When tetragonal YBiO<sub>2</sub>I<sub>2</sub> (P4mm, No. 99) is calculated with evGW@r2SCAN, the calculated smallest direct gap is 3.953 eV.
We ran r²SCAN on RbKLi2Se2 (P4mm) (on the lattice of RbKLi2S2) and found that its calculated smallest direct gap is 3.615 eV.
When tetragonal K<sub>2</sub>TlTaSe<sub>4</sub> (I-42m, No. 121) (-3.6% biaxial (001) strain at constant perpendicular cell length) is calculated with ωB97X, the calculated smallest direct gap is 7.309 eV.
When tetragonal YIn<sub>4</sub>As<sub>5</sub> (I-4m2, No. 119) is calculated with HSE06, the calculated smallest direct gap is 0.819 eV.
We ran HSE06 on HgZnSi2P4 (I-4) and found that its calculated smallest direct gap is 2.266 eV.
When rhombohedral InAl<sub>5</sub>N<sub>4</sub>As<sub>2</sub> (R3, No. 146) is calculated with PBE0, the calculated smallest direct gap is 3.044 eV.
When monoclinic YAlCl<sub>6</sub> (C2, No. 5) is calculated with HSE06+D3, the calculated smallest direct gap is 6.051 eV.
We ran HSE06 on monoclinic Cd<sub>3</sub>BiI<sub>3</sub> (Pm, No. 6) and found that its calculated smallest direct gap is 0.741 eV and its orientationally averaged effective hole mass (harmonic average) is 0.151 m_0.
When half-Heusler HfPdSn (F-43m, No. 216) (pressurized to 1.5 GPa) is calculated with r²SCAN, the calculated smallest direct gap is 1.585 eV.
We ran RS-DDH on orthorhombic LaAuOS (Cmme, No. 67) and found that its calculated smallest direct gap is 1.797 eV.
We ran r2SCAN+SOC on BeLi2Cl4 (I-42m) and found that its calculated smallest direct gap is 7.030 eV.
When ZrGe2O6 (P-31m) is calculated with LDA, the calculated smallest direct gap is 3.447 eV.
Measurements on MgGeN2 (Pna21) find a band gap of 4.28 eV (film, optical transmittance). When rhombohedral magnesium germanium nitride (R3m, No. 160) is calculated with HSE06, the calculated smallest direct gap is 1.516 eV.
We ran HISS on orthorhombic Mg<sub>4</sub>SnS<sub>3</sub>Se<sub>2</sub> (Imm2, No. 44) and found that its calculated smallest direct gap is 1.961 eV and its orientationally averaged effective hole mass (harmonic average) is 0.264 m_0.
When trigonal Pb<sub>2</sub>HgS<sub>2</sub>Se (P-3m1, No. 164) is calculated with HSE06, the calculated smallest direct gap is 1.125 eV and the orientationally averaged effective hole mass (harmonic average) is 0.540 m_0.
When hexagonal potassium peroxide (P-6m2, No. 187) is calculated with HSE06, the calculated smallest direct gap is 3.903 eV.
When orthorhombic GeClI (Pnma, No. 62) (at the lattice parameters of SnClI) is calculated with rVV10, the calculated smallest direct gap is 2.108 eV.
When tetragonal In<sub>2</sub>B<sub>3</sub>N<sub>5</sub> (I-4m2, No. 119) is calculated with HSE06, the calculated smallest direct gap is 1.792 eV.
When tetragonal Rb<sub>2</sub>AuH<sub>5</sub> (I4mm, No. 107) is calculated with HSE06, the calculated smallest direct gap is 2.538 eV.
As measured, Cd0.5Zn0.5S0.5Se0.5 (wurtzite, P63mc) has a band gap of 2.45 eV (film, 300 K, optical transmission). When monoclinic ZnCdSSe (Cm, No. 8) (+1% biaxial (001) strain at constant perpendicular cell length) is calculated with TASK, the calculated smallest direct gap is 2.575 eV.
Measurements on unstrained CuInS2 (I-42d) find a band gap of 1.5 eV (optical absorption and thermoreflectance). We ran GW (G0W0 from HSE06) on chalcopyrite CuInS2 (I-42d) (+2% biaxial strain in the (001) plane) and found that its calculated smallest direct gap is 0.988 eV.
When tetragonal lanthanum arsenate (I4<sub>1</sub>/amd, No. 141) (at the lattice parameters of InAsO<sub>4</sub>) is calculated with DD-RSH-CAM, the calculated smallest direct gap is 9.246 eV.
When trigonal ZnSnSeO<sub>6</sub> (P312, No. 149) (at the lattice parameters of CdSnSeO<sub>6</sub>) is calculated with DD-RSH-CAM, the calculated smallest direct gap is 4.142 eV.
In the lab, YNbO4 (C2/c) shows an optical gap of 4.3 eV (luminescence excitation spectrum). We ran r²SCAN on YNbO4 (Cmmm) and found that its calculated smallest direct gap is 2.913 eV.